We ran r²SCAN+D3(BJ) on Rb5NaSe3 (P-62m) and found that its electron effective mass m* is 0.31 m_e.
When B1 NaCl (lattice parameters set to AgCl values) is calculated with DFT-HSE06, the computed VBM–CBM gap is 6.66 eV. Experimentally, unstrained NaCl (Fm-3m) has a band gap of 8.97 eV.
When LiBiBr4 (No. 12) is calculated with PBE+D3(BJ), the bulk modulus B_0 is 15 GPa.
We ran rSCAN on Ni3Cu3Sn2 (No. 6) and found that its density of states within about 0.2 eV of the Fermi energy is 0.452 states/eV per atom.
When AlB2N3 (C2/m) (at 0.5 GPa) is calculated with HSE06@PBE, the computed VBM–CBM gap is 4.42 eV.
When RuNi (P3m1) is calculated with MACE-MPA-0 (machine-learned potential), the mean atomic volume is 12.6 Å3/atom.
When Ba2ZrTiO6 (No. 123) (+2.4% (001) biaxial strain, out-of-plane dimension fixed) is calculated with DFT-HSE06, the computed VBM–CBM gap is 3.57 eV. In experiments on unstrained Ba2ZrTiO6 (alloy, Pm-3m), the band gap is 3.3 eV (diffuse reflectance).
We ran DFT-PBEsol on B2 AlPd (Pm-3m) (-1.6% uniaxial strain along [110]) and found that its lowest zone-center optical phonon frequency (negative if imaginary) is 230.7 1/cm.
When HfGe2Si3N8 (No. 6) ((100) in-plane biaxial strain of +1.6%) is calculated with DFT-PBEsol, the mean atomic volume is 12.2 Å3/atom.
We ran DFT-PBE on TiFe3B4 (No. 6) and found that its mean atomic volume is 8.7 Å3/atom.
We ran rev-vdW-DF2 on B3PAs2 (No. 44) (+2.4% (100) biaxial strain, out-of-plane dimension fixed) and found that its lowest zone-center optical phonon frequency (negative if imaginary) is 179.6 1/cm.
We ran MACE-MPA-0 (machine-learned potential) on Nb6PtAl (Pm-3) and found that its Hill shear modulus is 81.91 GPa, its polycrystalline Young's modulus (Hill) is 212.5 GPa, its elastic tensor component C11 is 307.1 GPa, its elastic tensor component C12 is 108.5 GPa and its elastic tensor component C44 is 71.98 GPa.